Relaxed structures from a DFT study of Cu on Li's site in LiNbO3 (R3c)

They can include metastable forms and reference structures, such as a clean host or a free molecule. Learned potentials proposed many of the starting structures, and made any amorphous part.

A periodic cell (CuLi15Nb16O48, charge +4, net moment 4 μB), relaxed in HSE06 with forces of up to 0.17 eV/Å left:
80
Lattice="-5.1376 -8.8986 0 -10.2753 0 0 -5.1376 -2.9662 -9.2559" pbc="T T T"
Li -7.793 -7.393 -9.243
Cu -5.118 -2.954 -9.106
Nb -17.693 -10.325 -8.727
Nb -13.041 -10.175 -8.72
Nb -15.465 -6.017 -8.588
Nb -10.28 -5.946 -8.54
O -9.332 -10.776 -7.759
O -6.589 -2.711 -7.754
O -14.495 -10.593 -7.692
O -17.348 -8.863 -7.678
O -12.193 -8.921 -7.654
O -14.414 -7.191 -7.654
O -9.258 -7.236 -7.66
O -11.915 -6.201 -7.675
O -6.774 -6.132 -7.655
O -9.683 -4.403 -7.668
O -14.811 -4.291 -7.711
O -11.88 -2.789 -7.668
Li -12.771 -4.475 -7.023
Li -7.883 -4.61 -6.856
Li -15.416 -8.899 -6.818
Li -10.365 -8.712 -6.826
Nb -12.862 -7.387 -6.2
Nb -7.72 -7.443 -6.207
Nb -10.274 -2.981 -6.205
Nb -5.102 -3.05 -6.064
O -10.91 -10.386 -5.377
O -16.028 -10.348 -5.358
O -13.871 -8.711 -5.368
O -8.745 -8.744 -5.362
O -16.361 -7.661 -5.355
O -8.619 -3.22 -5.376
O -11.22 -7.651 -5.332
O -13.473 -5.872 -5.336
O -8.335 -5.907 -5.329
O -6.113 -4.365 -5.293
O -11.287 -4.28 -5.325
O -13.737 -3.139 -5.265
Li -10.274 -5.945 -4.804
Li -12.891 -10.381 -4.694
Li -17.939 -10.307 -4.651
Li -15.372 -6.03 -4.616
Nb -15.411 -8.907 -3.913
Nb -10.279 -8.879 -3.888
Nb -7.678 -4.476 -3.904
Nb -12.829 -4.406 -3.893
O -6.781 -9.145 -3.059
O -14.801 -7.359 -3.056
O -9.251 -1.309 -3.058
O -11.909 -9.119 -3.026
O -9.631 -7.362 -3.025
O -11.849 -5.791 -3
O -6.733 -5.768 -2.975
O -4.175 -4.68 -3.007
O -9.384 -4.644 -3.04
O -12.179 -2.946 -2.959
O -7.085 -2.949 -3.024
O -4.127 -1.292 -2.999
Li -7.685 -7.466 -2.501
Li -12.9 -7.443 -2.516
Li -10.24 -2.881 -2.419
Li -5.132 -2.966 -2.282
Nb -10.305 -5.825 -1.78
Nb -5.097 -5.924 -1.609
Nb -7.712 -1.518 -1.627
Nb -2.604 -1.453 -1.619
O -11.182 -7.286 -0.755
O -8.632 -6.035 -0.753
O -13.596 -8.867 -0.704
O -8.317 -8.822 -0.713
O -6.047 -7.334 -0.68
O -13.759 -6.175 -0.694
O -10.93 -4.386 -0.717
O -5.746 -4.428 -0.726
O -8.744 -2.771 -0.736
O -3.562 -2.756 -0.709
O -6.104 -1.715 -0.716
O -11.174 -1.535 -0.655
Li -7.66 -4.308 -0.033
Li -5.063 -0.125 -0.009

A periodic cell (CuLi15Nb16O48, charge +3, net moment 3 μB), relaxed in HSE06 with forces of up to 0.17 eV/Å left:
80
Lattice="-5.1376 -8.8986 0 -10.2753 0 0 -5.1376 -2.9662 -9.2559" pbc="T T T"
Li -12.797 -7.356 -9.251
Li -7.782 -7.38 -9.254
Cu -5.142 -2.994 -9.085
Nb -17.694 -10.312 -8.733
Nb -12.897 -10.295 -8.576
Nb -15.459 -6.019 -8.584
Nb -10.292 -5.927 -8.54
O -9.316 -10.758 -7.772
O -14.442 -10.609 -7.657
O -17.343 -8.861 -7.685
O -12.215 -8.847 -7.663
O -9.266 -7.226 -7.666
O -11.921 -6.161 -7.667
O -6.78 -6.144 -7.673
O -9.676 -4.388 -7.679
O -14.799 -4.328 -7.731
O -11.872 -2.772 -7.668
O -6.618 -2.798 -7.734
O -14.424 -7.199 -7.644
Li -7.771 -4.475 -7.032
Li -12.829 -4.432 -6.988
Li -15.407 -8.896 -6.821
Li -10.359 -8.693 -6.814
Nb -12.866 -7.384 -6.203
Nb -7.73 -7.414 -6.211
Nb -10.27 -2.984 -6.204
Nb -5.192 -3.016 -6.112
O -10.94 -10.357 -5.354
O -16.031 -10.342 -5.366
O -13.87 -8.708 -5.368
O -8.755 -8.739 -5.382
O -16.367 -7.65 -5.358
O -8.632 -3.21 -5.352
O -11.221 -7.637 -5.34
O -13.481 -5.873 -5.332
O -8.35 -5.905 -5.324
O -6.134 -4.362 -5.299
O -11.295 -4.274 -5.332
O -13.804 -3.164 -5.334
Li -17.97 -10.342 -4.675
Li -10.291 -5.941 -4.729
Li -12.905 -10.369 -4.641
Li -15.373 -6.016 -4.619
Nb -15.422 -8.9 -3.918
Nb -10.29 -8.884 -3.894
Nb -7.665 -4.474 -3.915
Nb -12.829 -4.431 -3.893
O -6.787 -9.124 -3.062
O -14.794 -7.363 -3.06
O -9.258 -1.309 -3.058
O -11.916 -9.109 -3.024
O -9.641 -7.359 -3.036
O -6.734 -5.774 -2.971
O -11.835 -5.748 -3.007
O -9.361 -4.656 -3.025
O -4.192 -4.683 -3.005
O -12.198 -2.924 -3.007
O -7.085 -2.949 -3.033
O -4.138 -1.294 -3.02
Li -12.869 -7.405 -2.511
Li -7.7 -7.468 -2.401
Li -10.26 -2.901 -2.41
Li -5.135 -2.962 -2.295
Nb -10.2 -5.847 -1.715
Nb -5.1 -5.919 -1.614
Nb -7.721 -1.513 -1.615
Nb -2.607 -1.455 -1.623
O -11.194 -7.289 -0.772
O -13.585 -8.89 -0.693
O -8.321 -8.831 -0.745
O -6.023 -7.337 -0.668
O -13.754 -6.173 -0.708
O -8.612 -6.135 -0.731
O -10.912 -4.394 -0.721
O -5.752 -4.436 -0.712
O -8.727 -2.803 -0.741
O -3.568 -2.76 -0.717
O -6.098 -1.712 -0.726
O -11.172 -1.572 -0.69
Li -5.044 -0.103 -0.034

A periodic cell (CuLi15Nb16O48, charge +4), relaxed in DD-RSH-CAM with forces of up to 0.11 eV/Å left:
80
Lattice="-5.1376 -8.8986 0 -10.2753 0 0 -5.1376 -2.9662 -9.2559" pbc="T T T"
Cu -5.137 -2.965 -8.964
Nb -17.815 -10.383 -8.647
Nb -12.913 -10.234 -8.643
Nb -15.502 -6.066 -8.641
Nb -10.272 -5.93 -8.532
O -9.44 -10.711 -7.801
O -14.828 -4.264 -7.798
O -6.555 -2.82 -7.795
O -14.374 -10.645 -7.65
O -12.239 -8.846 -7.669
O -9.257 -7.214 -7.661
O -11.895 -6.179 -7.665
O -6.773 -6.175 -7.675
O -9.673 -4.411 -7.66
O -11.811 -2.772 -7.675
O -17.434 -8.924 -7.646
O -14.427 -7.13 -7.644
Li -10.314 -8.835 -7.005
Li -7.746 -4.514 -7.015
Li -12.761 -4.447 -7.014
Li -15.41 -8.898 -6.838
Nb -12.84 -7.369 -6.199
Nb -7.746 -7.431 -6.2
Nb -10.24 -2.987 -6.201
Nb -5.134 -2.965 -6.09
O -15.986 -10.351 -5.371
O -13.871 -8.669 -5.372
O -16.387 -7.676 -5.364
O -10.931 -10.351 -5.317
O -8.763 -8.718 -5.346
O -11.235 -7.638 -5.299
O -8.315 -5.904 -5.305
O -13.446 -5.849 -5.344
O -11.278 -4.252 -5.31
O -6.109 -4.294 -5.306
O -8.621 -3.228 -5.34
O -13.772 -3.144 -5.309
Li -12.923 -10.37 -4.683
Li -17.93 -10.31 -4.684
Li -15.375 -6.005 -4.681
Li -10.273 -5.929 -4.75
Nb -15.409 -8.895 -3.922
Nb -10.327 -8.879 -3.9
Nb -7.689 -4.499 -3.904
Nb -12.798 -4.406 -3.903
O -6.77 -9.147 -3.07
O -14.805 -7.363 -3.065
O -9.25 -1.294 -3.065
O -11.91 -9.105 -2.983
O -9.674 -7.367 -2.998
O -6.714 -5.76 -2.974
O -11.817 -5.73 -2.999
O -9.328 -4.7 -2.999
O -4.165 -4.693 -2.996
O -12.201 -2.932 -2.979
O -7.113 -2.943 -2.996
O -4.133 -1.263 -2.991
Li -7.691 -7.464 -2.469
Li -12.886 -7.399 -2.471
Li -10.238 -2.931 -2.468
Li -5.135 -2.962 -2.307
Nb -10.272 -5.925 -1.721
Nb -5.038 -5.903 -1.647
Nb -7.736 -1.576 -1.645
Nb -2.636 -1.408 -1.643
O -8.327 -8.814 -0.757
O -8.753 -2.8 -0.753
O -11.284 -7.249 -0.73
O -13.75 -6.178 -0.747
O -8.631 -6.142 -0.722
O -5.713 -4.463 -0.712
O -10.911 -4.397 -0.727
O -3.558 -2.715 -0.714
O -6.151 -1.722 -0.707
O -13.722 -8.91 -0.621
O -5.974 -7.429 -0.621
O -11.134 -1.457 -0.616
Li -7.641 -4.366 -0.021
Li -2.667 -4.43 -0.019
Li -5.101 -0.09 -0.02

A periodic cell (CuLi15Nb16O48, charge +4), relaxed in DD-RSH-CAM with forces of up to 0.13 eV/Å left:
80
Lattice="-5.1376 -8.8986 0 -10.2753 0 0 -5.1376 -2.9662 -9.2559" pbc="T T T"
Li -7.796 -7.392 -9.249
Cu -5.105 -2.977 -9.123
Nb -17.688 -10.324 -8.723
Nb -13.046 -10.181 -8.714
Nb -15.465 -6.012 -8.59
Nb -10.277 -5.944 -8.544
O -9.334 -10.773 -7.772
O -14.84 -4.257 -7.754
O -14.488 -10.601 -7.699
O -17.368 -8.868 -7.682
O -12.224 -8.923 -7.657
O -9.25 -7.212 -7.658
O -11.898 -6.217 -7.676
O -6.76 -6.138 -7.657
O -9.703 -4.409 -7.666
O -11.864 -2.77 -7.671
O -6.619 -2.718 -7.725
O -14.411 -7.155 -7.649
Li -12.76 -4.478 -7.037
Li -15.418 -8.896 -6.802
Li -10.386 -8.678 -6.822
Li -7.896 -4.621 -6.849
Nb -12.864 -7.389 -6.203
Nb -7.719 -7.444 -6.212
Nb -10.273 -2.982 -6.206
Nb -5.104 -3.061 -6.059
O -16.006 -10.351 -5.358
O -10.888 -10.398 -5.388
O -13.882 -8.692 -5.371
O -8.752 -8.717 -5.358
O -16.373 -7.679 -5.359
O -8.637 -3.239 -5.368
O -11.231 -7.668 -5.337
O -13.445 -5.881 -5.332
O -8.311 -5.908 -5.335
O -11.288 -4.259 -5.321
O -6.113 -4.348 -5.271
O -13.751 -3.166 -5.265
Li -10.268 -5.947 -4.813
Li -12.899 -10.388 -4.699
Li -17.94 -10.302 -4.663
Li -15.365 -6.039 -4.622
Nb -15.411 -8.91 -3.916
Nb -10.283 -8.879 -3.889
Nb -7.669 -4.479 -3.896
Nb -12.831 -4.403 -3.885
O -6.774 -9.154 -3.066
O -14.816 -7.366 -3.06
O -9.248 -1.293 -3.054
O -11.899 -9.133 -3.025
O -9.656 -7.37 -3.025
O -11.835 -5.765 -2.994
O -6.726 -5.757 -2.966
O -9.362 -4.67 -3.028
O -4.156 -4.703 -2.999
O -7.11 -2.953 -3.016
O -12.194 -2.946 -2.954
O -4.116 -1.27 -2.997
Li -7.687 -7.469 -2.518
Li -12.902 -7.436 -2.527
Li -10.235 -2.887 -2.446
Li -5.132 -2.968 -2.282
Nb -10.304 -5.817 -1.777
Nb -5.093 -5.942 -1.597
Nb -7.716 -1.518 -1.623
Nb -2.604 -1.443 -1.62
O -11.197 -7.257 -0.751
O -13.617 -8.885 -0.686
O -8.303 -8.82 -0.717
O -6.008 -7.359 -0.667
O -13.763 -6.193 -0.698
O -8.647 -6.061 -0.749
O -10.905 -4.377 -0.718
O -5.718 -4.444 -0.719
O -8.747 -2.757 -0.736
O -3.565 -2.729 -0.71
O -6.119 -1.729 -0.716
O -11.171 -1.5 -0.652
Li -7.654 -4.311 -0.029
Li -5.063 -0.123 -0.009

A periodic cell (CuLi15Nb16O48, charge +3, net moment 1 μB), relaxed in DD-RSH-CAM with forces of up to 0.19 eV/Å left:
80
Lattice="-5.1376 -8.8986 0 -10.2753 0 0 -5.1376 -2.9662 -9.2559" pbc="T T T"
Cu -5.156 -3.01 -9.091
Nb -17.693 -10.307 -8.724
Nb -12.891 -10.302 -8.575
Nb -15.45 -6.013 -8.584
Nb -10.29 -5.93 -8.539
O -9.317 -10.745 -7.77
O -14.824 -4.305 -7.762
O -6.593 -2.783 -7.763
O -14.423 -10.628 -7.655
O -17.355 -8.858 -7.692
O -12.233 -8.854 -7.662
O -9.26 -7.206 -7.66
O -11.904 -6.176 -7.664
O -6.761 -6.151 -7.67
O -9.693 -4.396 -7.677
O -11.86 -2.751 -7.672
O -14.411 -7.172 -7.642
Li -7.767 -4.465 -7.043
Li -12.828 -4.436 -7.002
Li -15.399 -8.898 -6.82
Li -10.373 -8.681 -6.811
Nb -12.863 -7.384 -6.205
Nb -7.731 -7.413 -6.211
Nb -10.275 -2.986 -6.202
Nb -5.197 -3.017 -6.114
O -10.918 -10.363 -5.353
O -16.013 -10.346 -5.367
O -13.878 -8.687 -5.368
O -8.758 -8.715 -5.375
O -16.378 -7.667 -5.36
O -11.233 -7.652 -5.338
O -13.459 -5.879 -5.329
O -8.327 -5.912 -5.316
O -11.303 -4.257 -5.331
O -6.147 -4.34 -5.288
O -13.825 -3.186 -5.333
O -8.652 -3.228 -5.346
Li -12.908 -10.371 -4.651
Li -17.97 -10.342 -4.685
Li -10.29 -5.941 -4.739
Li -15.374 -6.016 -4.631
Nb -15.424 -8.902 -3.921
Nb -10.289 -8.883 -3.893
Nb -7.67 -4.474 -3.905
Nb -12.828 -4.433 -3.889
O -6.775 -9.14 -3.064
O -14.813 -7.366 -3.064
O -9.256 -1.286 -3.056
O -11.903 -9.127 -3.018
O -9.664 -7.363 -3.028
O -6.729 -5.756 -2.965
O -11.828 -5.731 -3.001
O -9.354 -4.672 -3.017
O -4.178 -4.705 -2.998
O -7.11 -2.954 -3.024
O -12.22 -2.931 -3.003
O -4.128 -1.271 -3.017
Li -12.876 -7.411 -2.505
Li -7.695 -7.47 -2.413
Li -10.262 -2.898 -2.425
Li -5.138 -2.963 -2.299
Nb -10.191 -5.842 -1.713
Nb -5.096 -5.93 -1.606
Nb -7.734 -1.51 -1.611
Nb -2.602 -1.452 -1.628
O -11.207 -7.269 -0.765
O -13.619 -8.904 -0.678
O -8.307 -8.837 -0.746
O -6 -7.359 -0.668
O -13.76 -6.188 -0.706
O -8.62 -6.157 -0.728
O -5.728 -4.45 -0.707
O -10.881 -4.394 -0.714
O -8.731 -2.785 -0.74
O -3.573 -2.737 -0.716
O -6.12 -1.724 -0.721
O -11.174 -1.55 -0.687
Li -7.654 -4.391 -0.003
Li -2.645 -4.412 -0.009
Li -5.045 -0.106 -0.036

A periodic cell (CuLi15Nb16O48, charge +3, atomic moments summing to 0.9 μB), relaxed in r2SCAN with forces of up to 0.39 eV/Å left:
80
Lattice="-5.1376 -8.8986 0 -10.2753 0 0 -5.1376 -2.9662 -9.2559" pbc="T T T"
Li -7.78 -7.407 -9.251
Li -12.802 -7.354 -9.247
Li -10.245 -3.033 -9.247
Cu -5.132 -2.973 -9.017
Nb -17.847 -10.377 -8.615
Nb -12.911 -10.249 -8.626
Nb -15.456 -6.039 -8.563
Nb -10.275 -5.935 -8.536
O -9.441 -10.665 -7.801
O -6.592 -2.854 -7.818
O -14.471 -10.573 -7.656
O -12.162 -8.821 -7.663
O -9.275 -7.3 -7.675
O -11.957 -6.123 -7.674
O -6.829 -6.135 -7.666
O -14.745 -4.379 -7.695
O -9.596 -4.387 -7.675
O -11.833 -2.851 -7.673
O -17.327 -8.883 -7.643
O -14.434 -7.291 -7.644
Li -10.29 -8.887 -6.991
Li -12.816 -4.459 -6.983
Li -7.714 -4.467 -7.003
Li -15.414 -8.91 -6.825
Nb -12.835 -7.385 -6.204
Nb -7.745 -7.426 -6.207
Nb -10.256 -2.989 -6.215
Nb -5.132 -2.976 -6.148
O -16.067 -10.333 -5.367
O -13.842 -8.753 -5.364
O -8.739 -8.805 -5.367
O -16.33 -7.619 -5.363
O -13.523 -5.836 -5.356
O -8.561 -3.167 -5.372
O -10.997 -10.334 -5.35
O -11.17 -7.591 -5.32
O -8.404 -5.886 -5.324
O -6.113 -4.358 -5.349
O -11.263 -4.329 -5.332
O -13.719 -3.09 -5.33
Li -12.904 -10.374 -4.652
Li -10.285 -5.933 -4.685
Li -17.944 -10.326 -4.637
Li -15.396 -5.985 -4.638
Nb -15.409 -8.896 -3.921
Nb -10.309 -8.889 -3.912
Nb -7.702 -4.478 -3.93
Nb -12.832 -4.406 -3.918
O -6.82 -9.091 -3.067
O -14.738 -7.339 -3.067
O -9.267 -1.367 -3.068
O -11.963 -9.063 -2.998
O -9.602 -7.359 -3.016
O -11.855 -5.801 -3.021
O -6.723 -5.812 -3.021
O -9.384 -4.633 -3.021
O -4.232 -4.616 -3.033
O -12.136 -2.908 -2.99
O -7.033 -2.921 -3.02
O -4.151 -1.346 -3.012
Li -12.891 -7.397 -2.398
Li -7.694 -7.442 -2.393
Li -10.245 -2.938 -2.378
Li -5.14 -2.965 -2.284
Nb -10.303 -5.91 -1.697
Nb -5.1 -5.91 -1.629
Nb -7.717 -1.554 -1.641
Nb -2.614 -1.445 -1.631
O -13.722 -8.897 -0.672
O -8.386 -8.812 -0.743
O -11.276 -7.324 -0.749
O -6.066 -7.35 -0.715
O -13.724 -6.135 -0.742
O -8.6 -6.085 -0.734
O -10.982 -4.374 -0.733
O -5.799 -4.394 -0.728
O -8.733 -2.858 -0.739
O -3.546 -2.81 -0.716
O -6.07 -1.666 -0.715
O -11.109 -1.484 -0.658
